C5H6IN3O2 (P212121): calculated and measured properties

Volume: lab: 12.28 Å³/atom (173 K, diffraction) | calculated: rVV10 12 Å³/atom; r2SCAN+D3(BJ) 12.06 Å³/atom; r2SCAN+rVV10 11.91 Å³/atom; HSE06+D3(BJ) 12.19 Å³/atom
Band gap: lab: 2.53 eV (optical gap, UV-Vis transmission cutoff) | calculated: r2SCAN+D4+SOC 1.49 eV; LDA 1.28 eV; r2SCAN+rVV10 1.71 eV; r2SCAN+D3(BJ) 1.69 eV; HSE06+D3(BJ) 2.55 eV; rVV10 1.26 eV; vdW-DF3-opt1 1.41 eV